Simulation summary

Calculations on LaLiTe2 (R-3m, #166) with G0W0 with spin-orbit coupling yield a calculated E_gap of 1.65 eV.

Measurements on CdO (Fm-3m) find an optical gap of 2.5 eV (direct). With DD-r2SCANH with spin-orbit coupling, we obtain for CdO (P42/mnm) a calculated E_gap of 1.06 eV.

With HSE06, we obtain for Na2O3Ti (Fddd, #70) a calculated E_gap of 4.73 eV.

Calculations on Li2H(OH) (P4/nmm) with rev-vdW-DF2 yield a calculated E_gap of 3.22 eV.

Calculations on ClCoTe (C2/m, #12) with r2SCAN+rVV10 yield a calculated E_gap of 0.95 eV.

As measured, AgBr (Fm-3m) has a band gap of 2.69 eV (4.2 K, optical absorption). With HSE06+D3, we obtain for silver bromide (P4/nmm, #129) a calculated E_gap of 2.31 eV.

With HSE06, we obtain for InKO2 (Fd-3m, #227) a calculated E_gap of 3.28 eV.

When CsSnCl3 (Pm-3m) is measured, the band gap is 2.83 eV (cubic perovskite, powder, 300 K, UV-visible diffuse reflectance). With GW (G₀W₀@r2SCAN), we obtain for cubic CsSnCl3 (Pm-3m) (start: r²SCAN) a calculated E_gap of 1.87 eV.

With HSE06, we obtain for Ba(ClO3)2·H2O (C2/c, #15) a calculated E_gap of 7.10 eV.

With r2SCAN+rVV10, we obtain for Br6PoTl2 (Fm-3m, #225) a calculated E_gap of 2.62 eV.

Calculations on alpha-sodium disilicate with HSE06 yield a calculated E_gap of 6.38 eV.

Calculations on HfTiPd4Pt2 (I4/mmm) with r2SCAN yield a calculated E_gap of 0.00 eV.

With r2SCAN, we obtain for As2Na2Pd (Cmcm, #63) a calculated E_gap of 0.37 eV.

As measured, As2O3 (P21/c) has a band gap of 4.0 eV (monoclinic). With HSE06, we obtain for claudetite (arsenic trioxide) a calculated E_gap of 5.06 eV.

Calculations on AgAs3O12Ti2 (R-3c, #167) with HSE06 yield a calculated E_gap of 3.56 eV.

With HSE06, we obtain for In2K2O6Sn (C2/m, #12) a calculated E_gap of 3.86 eV.